Calculated properties

compound & space group & case & expt. & functional & remark & result \\
\hline
Ni2SbTe2 & #194 & - & - & r2SCAN & - & density of states within about 0.2 eV of the Fermi energy 0.442 states/eV per atom \\
GaSi3 & Fm-3m & - & - & WC & doubtful & density of states within about 0.2 eV of the Fermi energy 0.485 states/eV per atom; mean magnitude of the group velocity on the Fermi surface 12.26 10⁵ m/s \\
SnCu2Ag & #31 & under biaxial strain of -1% in the (001) plane & - & PBE+rVV10L & - & density of states within about 0.2 eV of the Fermi energy 0.282 states/eV per atom \\
SnReSe4 & P2/m & - & - & r²SCAN+rVV10 & doubtful: the run may have ended in a false, metastable or unconverged electronic or spin state & density of states within about 0.2 eV of the Fermi energy 0.413 states/eV per atom; spin polarisation near the Fermi level 18.68 %; maximum spin magnetic moment on a single atom 1.463 μ_B \\
TaIr2Ag & Fm-3m & - & - & SCAN & doubtful & density of states within about 0.2 eV of the Fermi energy 0.217 states/eV per atom \\
europium digermanide & #191 & - & - & r2SCAN & doubtful & density of states within about 0.2 eV of the Fermi energy 0.611 states/eV per atom; spin polarisation near the Fermi level 44.07 % \\
ZrTiSe4 & P2/m & -0.5% biaxial strain in the (100) plane & - & LDA & - & density of states within about 0.2 eV of the Fermi energy 0.229 states/eV per atom; strain energy 0.499 meV/atom; mean in-plane stress (negative in compression) -0.724 GPa \\
Mn2AlSb & P21 & - & - & PBE & - & density of states within about 0.2 eV of the Fermi energy 0.511 states/eV per atom; spin polarisation near the Fermi level -42.43 %; maximum spin magnetic moment on a single atom 2.346 μ_B \\
Ta2V3CN4 & P3m1 & - & - & PBEsol & - & density of states within about 0.2 eV of the Fermi energy 0.377 states/eV per atom \\
Zn3As2 & Pn-3m & - & - & PBE & doubtful & density of states within about 0.2 eV of the Fermi energy 0.139 states/eV per atom \\
purple plague (AuAl2) & Fm-3m & - & - & WC & - & density of states within about 0.2 eV of the Fermi energy 0.302 states/eV per atom; mean magnitude of the group velocity on the Fermi surface 11.02 10⁵ m/s; G_H 40.13 GPa; Young's modulus (Voigt–Reuss–Hill average) 107.3 GPa; elastic stiffness constant C11 148.6 GPa; elastic stiffness constant C12 89.66 GPa \\
β-iron monoboride & #62 & ε_[010] = +0.75%, uniaxial & unstrained FeB (Pnma): ordered moment = 1.1 μB (for Fe, 4 K, magnetisation) & PBE & - & density of states within about 0.2 eV of the Fermi energy 0.804 states/eV per atom; spin polarisation near the Fermi level -71.99 %; maximum spin magnetic moment on a single atom 1.228 μ_B; strain energy 0.373 meV/atom; uniaxial stress (tension positive) 1.981 GPa \\
alpha-tungsten silicide & - & +2.4% [110] uniaxial strain, lateral dimensions fixed & - & AM05 & - & density of states within about 0.2 eV of the Fermi energy 0.086 states/eV per atom \\
PdCoMn2 & #123 & - & - & PW91 & - & density of states within about 0.2 eV of the Fermi energy 0.433 states/eV per atom; mean magnitude of the group velocity on the Fermi surface 3.544 10⁵ m/s; spin polarisation near the Fermi level 65.43 %; maximum spin magnetic moment on a single atom 3.674 μ_B \\
MoVTi2N4 & #8 & under biaxial strain of +2.4% in the (010) plane & - & LDA & - & density of states within about 0.2 eV of the Fermi energy 0.470 states/eV per atom \\
δ-TaN & Fm-3m & - & - & PBE & - & density of states within about 0.2 eV of the Fermi energy 0.408 states/eV per atom; mean magnitude of the group velocity on the Fermi surface 9.700 10⁵ m/s \\